{"compound": "ordered Zn0.5Cd0.5SiP1.5As0.5", "space_group": "P1", "method": "MACE-MPA-0 (machine-learned potential)", "volume [Å3/atom]": 21.4}
{"compound": "Cu2SnSb", "space_group": "R-3m", "method": "HSE06 hybrid DFT", "volume [Å3/atom]": 19.9}
{"compound": "Lu2Ga", "space_group": "I4/mmm", "method": "MACE-MPA-0 (machine-learned potential)", "volume [Å3/atom]": 24.4}
{"compound": "In5NAs3Sb", "space_group": "R3m", "system": "under 1 GPa", "method": "SevenNet-0 (machine-learned potential)", "volume [Å3/atom]": 27.2}
{"compound": "Fe3Ni3Sb2As", "space_group": "P-6", "method": "HSE06 hybrid DFT", "remark": "not the ground state", "volume [Å3/atom]": 15.2}
{"compound": "Ti2Cd", "space_group": "C2/m", "method": "HSEsol", "volume [Å3/atom]": 17.6, "experiment": "Ti2Cd (I4/mmm): volume = 18.36 Å³/atom (diffraction)"}
{"compound": "KGeO6I", "space_group": "P312", "method": "HSE06 hybrid DFT", "volume [Å3/atom]": 14.8}
{"compound": "La4S2TeSeH4", "space_group": "C2/m", "method": "r2SCAN meta-GGA", "volume [Å3/atom]": 19.8}
{"compound": "SrIrGe3", "space_group": "Fmm2", "method": "SOGGA11", "volume [Å3/atom]": 21.0}
{"compound": "Nb2CuAl3", "space_group": "R-3m", "method": "r2SCAN meta-GGA", "volume [Å3/atom]": 15.1}
{"compound": "Mo2PdIr5", "space_group": "Amm2", "method": "DFT (PBEsol)", "volume [Å3/atom]": 14.3}
{"compound": "ZnAl2Se4", "space_group": "I-42m", "method": "MACE-MPA-0 (machine-learned potential)", "volume [Å3/atom]": 24.7, "experiment": "ZnAl2Se4 (I-4): volume = 23.58 Å³/atom (diffraction)"}